DFT results

At the HSE06@PBE level, NaAuBr2 (No. 166) (pressure: 1 GPa) shows a calculated smallest direct gap of 2.054 eV.
According to HSE06@PBE, tungsten telluride (No. 160) has a calculated band gap of 1.25 eV. When WTe2 (1T' monolayer, Pmn21) is measured, the band gap is 0.06 eV (monolayer, film, ARPES).
At the DFT-PBEsol level, SbFeO2F2 (C2/c) (at 4 GPa) (remark: doubtful: the result may have an error that comes from the set-up or the analysis) shows a largest spin moment on one atom of 3.679 μB.
At the EAM (force field) level, Fe2PtNi (No. 47) (ε_biax = +0.8% in the (010) plane) shows an energy relative to the unstrained cell of 0.273 meV/atom and a mean in-plane stress, positive in tension of 0.441 GPa.
According to DFT-PBEsol, WTeO6 (No. 225) has a volume of 13.5 Å³ per atom.
At the DFT-PBE level, LiMnPO4 (Pnma) (+2.4% biaxial strain in the (001) plane) shows a lattice constant a of 10.79 Å, a lattice constant b of 6.299 Å, a lattice constant c of 4.714 Å, a density of 3.252 g/cm³, a mean distance to the nearest neighbour of 1.731 Å and a shortest distance from P to its first shell of neighbours of 1.540 Å. In experiments on LiMnPO4 (olivine, Pnma), a = 10.456 Å (powder XRD, on the paper's own axes). In experiments on unstrained LiMnPO4 (lithiophyllite, Pnma), the density is 3.542 g/cm³ (X-ray cell).
At the DFT-PBEsol level, ordered Nb0.75Ta0.25O2 (No. 65) shows an energy of formation of -2.66 eV per atom.
According to MACE-MPA-0 (machine-learned potential), AuCr2RuO4 (C2/m) (remark: not the ground state) has a bulk modulus of 164 GPa.
At the DFT-PBE level, AuCuGe2 (P-3m1) shows a lattice constant a of 3.966 Å, a lattice constant c of 5.267 Å, a density of 9.392 g/cm³, a mean distance to the nearest neighbour of 2.579 Å, a shortest distance from Ge to its first shell of neighbours of 2.561 Å and a longest distance from Ge to its first shell of neighbours of 2.730 Å.
According to HSEsol, CrHf4NbN6 (No. 164) ([0001] axis strained uniaxially by +2.4%) has a net moment of 0.17 μB per atom.
At the DFT-PBE level, TiCr2Ge6 (No. 21) (ε_biax = -3% in the (001) plane) shows a largest spin moment on one atom of 0.988 μB, an energy relative to the unstrained cell of 25.27 meV/atom and a mean in-plane stress, positive in tension of -9.473 GPa.
At the SCAN level, chalcopyrite lithium indium sulfide (No. 122) (remark: doubtful: it includes the strain energy of another functional's geometry) shows an energy of formation of -1.13 eV per atom.
At the DFT-PBE level, Fe2PtCo (Pmmm) shows a density of states within about 0.2 eV of the Fermi level of 1.049 states/eV per atom, a mean Fermi velocity of 2.998 10⁵ m/s, a spin polarisation near the Fermi level of -55.15 % and a largest spin moment on one atom of 2.699 μB.
According to DFT-PBEsol, trigonal selenium (No. 154) has a volume of 24.0 Å³ per atom. In the lab, Se (P3221) shows a volume of 27.26 Å³/atom (diffraction).
According to DFT-r2SCAN, HfVN2 (No. 123) has a density of states within about 0.2 eV of the Fermi level of 0.345 states/eV per atom and a mean Fermi velocity of 4.627 10⁵ m/s.
According to r2SCAN+D3(BJ)-ATM, InAl2Sb3 (No. 1) ([001] axis strained uniaxially by +1.5%) has a volume of 31.1 Å³ per atom.
At the PBE+U level, Mn3Bi4O6F6 (No. 217) shows a net moment of 0.26 μB per atom.
At the DFT (LDA) level, anatase hafnia (No. 141) (pressure: 9 GPa) (remark: doubtful) shows a hole mass (harmonic mean over directions) of 0.992 m_e.
According to DFT (LDA), Ag6ZnAl (No. 123) (remark: doubtful: the k-mesh, or the interpolation on it, may be too coarse) has a density of states within about 0.2 eV of the Fermi level of 0.310 states/eV per atom.
According to PBE+D3(BJ), ZnSnO3 (R3m) has a density of 6.378 g/cm³, a mean distance to the nearest neighbour of 2.049 Å, a lattice constant a of 3.414 Å, a lattice constant c of 17.96 Å and a mean distance from the Sn site to its 6 nearest neighbours of 2.160 Å.
At the DFT-r2SCAN level, Y3CF5 (No. 189) (pressure: 6 GPa) shows a change in volume of -7.276 %.
According to Stillinger-Weber (force field), wurtzite gallium(III) nitride ([1-100] axis strained uniaxially by +1%) has a volume of 11.5 Å³ per atom. Measurements on unstrained GaN (P63mc) find a volume of 11.52 Å³/atom (diffraction).
According to PBE+D3(BJ), AlB3N4 (Imm2) (at 1.5 GPa) has a longest distance from N to its first shell of neighbours of 1.566 Å and a change in volume of -4.371 %.
At the DFT-PBEsol level, IrCoSi2 (No. 4) ([001] axis strained uniaxially by +2.4%) shows a longest distance from Ir to its first shell of neighbours of 2.874 Å and a mean transverse strain of -0.830 %.
At the PET-OMAD-S (machine-learned potential) level, GeHf2N4 (No. 6) shows a lowest optical phonon at the zone centre (negative if imaginary) of -179.9 cm⁻¹.
At the MACE-MPA-0 (machine-learned potential) level, Co3PtNi8 (No. 12) shows a volume of 11.4 Å³ per atom.
At the r2SCAN+rVV10 level, diamond (carbon) (remark: doubtful: it includes the strain energy of another functional's geometry) shows an energy relative to the P63/mmc structure of 66.90 meV/atom.
According to PET-MAD-S 1.6 (machine-learned potential), ScLuF6 (No. 10) has a lowest optical phonon at the zone centre (negative if imaginary) of -81.69 cm⁻¹.
According to DFT (LDA), Mn4Ni3Pd (No. 229) (pressure: 8 GPa) has a lattice constant a of 5.641 Å, a density of 9.292 g/cm³, a mean distance to the nearest neighbour of 2.443 Å, a shortest distance from Mn to its first shell of neighbours of 2.443 Å, a longest distance from Mn to its first shell of neighbours of 2.443 Å and a change in volume of -3.902 %.
At the r2SCAN+D3(BJ) level, ordered Ga0.5Al0.5Se0.5S0.5 (No. 156) shows a mean electron mass of 0.54 electron masses.
According to BLYP, Ni3Cu (No. 187) has a net moment of 0.39 μB per atom.
According to DFT-PBE, a sheet of Ge has a density of states within about 0.2 eV of the Fermi level of 0.144 states/eV per atom.